Computed values

| crystal | symmetry | case | theory | remark | result | measured |
|---|---|---|---|---|---|---|
| ScLaS2 | P4/mmm, no. 123 | - | MACE-MPA-0 (machine-learned potential) | - | elastic constant C44 24.16 GPa; Poisson's ratio (Hill average) 0.288; longitudinal speed of sound in a polycrystal 5.425 km/s; transverse speed of sound in a polycrystal 2.962 km/s; elastic Debye temperature 349.3 K | - |
| MgCd2ZnS4 | P3m1 | - | r²SCAN | - | lowest optical phonon at the zone centre (negative if imaginary) 34.99 cm⁻¹; mean lattice thermal conductivity at 300 K 7.938 W/(m K); lattice thermal conductivity across the c axis at 300 K 9.034 W/(m K); mean lattice thermal conductivity at 300 K with a single isotope of each element 8.201 W/(m K) | - |
| GaTiSi | Cmcm, no. 63 | - | r²SCAN-L | - | volume 15 Å³ per atom | - |
| ZnMg3Cd2S6 | P1, no. 1 | - | GGA-PBEsol | - | volume 23 Å³ per atom | - |
| ordered Zn0.2Cd0.8S0.8Te0.2 | I-4, no. 82 | - | MACE-MPA-0 (machine-learned potential) | - | bulk modulus 48 GPa | - |
| Hg3SSe2 | P3m1, no. 156 | at 2 GPa | GGA-PBEsol | - | volume 27 Å³ per atom | - |
| Rb2Ba2BiSb | P-4m2 | - | r²SCAN+D3(BJ)-ATM | - | volume 50 Å³ per atom | - |
| ordered MgS0.25Te0.5Se0.25 | Pm, no. 6 | - | AM05 | doubtful: it includes the strain energy of another functional's geometry | energy of mixing from Mg4STe3 and Mg4SSe3 in the Amm2 structure 15.13 meV/atom | - |
| Sn4ZrY | F-43m, no. 216 | - | HSE | without LO-TO splitting | highest zone-center phonon frequency 203 cm⁻¹ | - |
| AlF3 | Pm-3m | - | r²SCAN+D3(BJ)-ATM | - | calculated band gap 8.7 eV | AlF3 (R-3c): band gap = 11.0 eV (approximate value) |
| iodine dioxide fluoride (IO2F) | Cc, no. 9 | (010) in-plane biaxial strain of +2% | GW (G0W0 from r²SCAN) | - | calculated band gap 4.0 eV | - |
| Nb2TaZrN4 | P3m1, no. 156 | - | r²SCAN | - | density of states within about 0.2 eV of the Fermi level 0.220 states/eV per atom | - |
| TiHfCSb | P-6m2, no. 187 | - | HSE | - | volume 16 Å³ per atom | - |
| 1:2 ordered perovskite barium calcium tantalate | - | [1-100], [11-20] shear strain component = +4.5% | DSH | - | calculated band gap 6.1 eV | - |
| Ti3CrN4 | Pm-3m | - | GGA-PBEsol | - | density of states within about 0.4 eV of the Fermi level 0.408 states/eV per atom; spin polarisation near the Fermi level 0.04 %; shear modulus (Hill average) 184.1 GPa; Young's modulus (Hill average) 456.6 GPa; highest zone-centre vibration of the computed cell 576.7 cm⁻¹; largest spin moment on one atom 1.914 μB | - |
| CuZrGe2 | P4/nmm, no. 129 | - | optB88-vdW | - | formation energy -0.5 eV per atom | - |
| InHf2N | R3m, no. 160 | - | HSE | doubtful: it includes the strain energy of another functional's geometry | energy relative to the P63/mmc structure 17.67 meV/atom | - |
| GaAl2N3 | I4/mmm | -0.8% biaxial strain in the (001) plane | HSE | - | calculated smallest direct gap 5.144 eV | GaAl2N3 (alloy, P63mc): band gap = 4.87 eV (film, optical transmittance and reflectance) |
| 4H-zinc monosulfide | P63mc, no. 186 | uniaxial strain ∥ [0001]: +0.8% | GGA-PBEsol | - | volume 19 Å³ per atom | unstrained ZnS (4-layer polytype, P63mc): volume = 19.81 Å³/atom (diffraction) |
| vanadium digermanide (VGe2) | P6222, no. 180 | - | DFT-LDA | - | volume 14 Å³ per atom | - |
| ordered Mg2Sn0.5Ge0.5O4 | F-43m, no. 216 | - | HSE | - | energy of mixing from Mg2GeO4 and Mg2SnO4 in the Fd-3m structure 11.99 meV/atom | - |
| Be2CaAs2 | P-3m1, no. 164 | - | GGA-PBEsol | - | calculated band gap 0.6 eV | - |
| Sb2Se2Te | R3m, no. 160 | uniaxial strain ∥ [0001]: -1% | DFT-LDA | - | energy relative to the unstrained cell 0.350 meV/atom; uniaxial stress, positive in tension -0.424 GPa | - |
| Ga2Ca3O6 | I4/mmm, no. 139 | - | MACE-MPA-0 (machine-learned potential) | - | bulk modulus 125 GPa | - |
| Sr4As | Pm-3m, no. 221 | - | LAK | - | calculated band gap 0.0 eV | - |
| NiCu2Y6Mg3 | Cmmm, no. 65 | - | GGA-PBEsol | - | density of states within about 0.4 eV of the Fermi level 0.848 states/eV per atom | - |
| Al3Au4Hf | P4/mmm, no. 123 | - | PET-OMat-S (machine-learned potential) | - | elastic constant C44 31.65 GPa; Poisson's ratio (Hill average) 0.418; longitudinal speed of sound in a polycrystal 3.459 km/s; transverse speed of sound in a polycrystal 1.301 km/s; elastic Debye temperature 170.0 K | - |
| Y3Sb2Se | P-3m1, no. 164 | - | PET-OMat-S (machine-learned potential) | without LO-TO splitting | highest zone-center phonon frequency 175 cm⁻¹ | - |
| Hf3TaC4 | Pm-3m, no. 221 | - | r²SCAN+SOC | - | formation energy -1.1 eV per atom | - |
| Ni2ZrP2 | I4/mmm, no. 139 | (100) in-plane biaxial strain of +1% | r²SCAN | - | volume 13 Å³ per atom | - |
| AuBa2Sb | P4/mmm, no. 123 | - | PET-OMat-S (machine-learned potential) | without LO-TO splitting | highest zone-center phonon frequency 102 cm⁻¹ | - |
| Sn2InCuBa | Imm2, no. 44 | - | HSE | - | calculated band gap 0.0 eV | - |